Calculated properties

- Ga₂NbTi (Pmmm), -2.25% (001) biaxial strain: SCAN calculated energy band gap 0.00 eV
- GeTaCSn (P3m1): SCAN electronic DOS in a window of about ±0.2 eV centered on the Fermi energy 0.604 states/eV per atom
- Ta₂KLiO₆ (R3): r2SCAN (remark: doubtful: it includes the strain energy of another functional's geometry) formation enthalpy -2.86 eV/atom
- GaAlCu₂O₄ (Imm2), +1% (001) biaxial strain: PBEsol CBM effective mass 0.53 m_e
- Al8P7As (R3): optB88-vdW average volume per atom 19.5 Å³/atom
- MgGeN2 (P21/c), -2% biaxial strain in the (010) plane: PBE average volume per atom 12.7 Å³/atom
- GeS, atomically thin sheet, uniaxial strain of +0.8% in the sheet plane, transverse to the shortest primitive vector: LDA calculated Eg (direct) 1.415 eV
- Sc₃BSn (Pm3̄m), at the lattice parameters of Sc₃BPb: PBE B0 77 GPa
- AlScTa2O8 (P2): GLLB-SC CBM effective mass 1.74 m_e
- face-centered cubic Cu: PBEsol average volume per atom 11.4 Å³/atom [experiment: volume 11.60 Å³/atom (diffraction)]
- SrBaNI (R3m): WC average volume per atom 28.3 Å³/atom
- InYPb₂Se₅ (Cmc2₁): LDA (remark: doubtful: it includes the strain energy of another functional's geometry) formation enthalpy -0.95 eV/atom
- ZrHfBa₂O₆ (P4/mmm), at 3 gigapascals: PBEsol lowest zone-center optical phonon frequency (negative if imaginary) 84.96 cm^-1, direction-averaged optical dielectric constant 4.833, n∞ (orientational average) 2.199, ne − no -0.001
- AlIn₃O₆ (R3), -2.4% (0001) biaxial strain: MACE-MPA-0 (machine-learned potential) (remark: without LO-TO splitting) ω_max(Γ) 640 cm^-1
- In₄P₃As (Amm2), +2% [001] uniaxial strain, lateral dimensions fixed: GFN1-xTB (tight binding) E(ε) − E(0) 2.750 meV per atom, σ (uniaxial, tension positive) 1.629 GPa
- rhombohedral TiBaO₃ (R3m), +2% (0001) biaxial strain: MACE-MPA-0 (machine-learned potential) average volume per atom 14.0 Å³/atom [experiment: unstrained TiBaO3 (R3m): volume 12.83 Å³/atom (diffraction)]
- In₂Sc₂YN₅ (Imm2), [100] axis strained uniaxially by +1%: r2SCAN hole eff. mass (directional harmonic avg.) 0.576 m_e
- zinc-blende BN: PBE+D3 average volume per atom 5.9 Å³/atom [experiment: volume 5.91 Å³/atom (diffraction)]
- alpha-Ti (P6₃/mmc): PBEsol electronic DOS in a window of about ±0.2 eV centered on the Fermi energy 1.072 states/eV per atom, average electron speed at the Fermi level 2.737 10⁵ m/s, ħω_p (directional average) 3.921 eV, intraband plasma frequency ωp (E ∥ ab) 3.890 eV, free-carrier plasma energy in the c direction 3.983 eV, orientationally averaged ρλ figure of merit 11.44 10⁻¹⁶ Ω m² [experiment: plasma energy 2.52 eV (Drude fit by eye to infrared optical constants)]
- Ga₂CS (R3m), +2% [0001] uniaxial strain, lateral dimensions fixed: PBE (remark: without LO-TO splitting) ω_max(Γ) 584 cm^-1
- Ga₇InS₈ (P3m1): PBE+D3(BJ) formation enthalpy -0.71 eV/atom
- rutile TiO2 (P42/mnm), +2% uniaxial strain along [001]: r2SCAN average volume per atom 10.5 Å³/atom [experiment: unstrained TiO2 (P42/mnm): volume 10.39 Å³/atom (300 K, diffraction)]
- YN (P6₃/mmc): MACE-MPA-0 (machine-learned potential) B0 104 GPa
- GeAl2SnO6 (R3): PBEsol CBM effective mass 0.66 m_e